Computed values

Task: estimate the PBEsol result for Ta₂LiNaS₆ (R32).
Answer: volume per atom 19.8 Å³ per atom

Q: What does PBE+D3(BJ) give for AlN (-0.75% biaxial strain in the (0001) plane)?
A: The volume per atom is 10.3 Å³ per atom.
In the lab, unstrained AlN (P63mc) shows a volume of 10.43 Å³/atom (diffraction).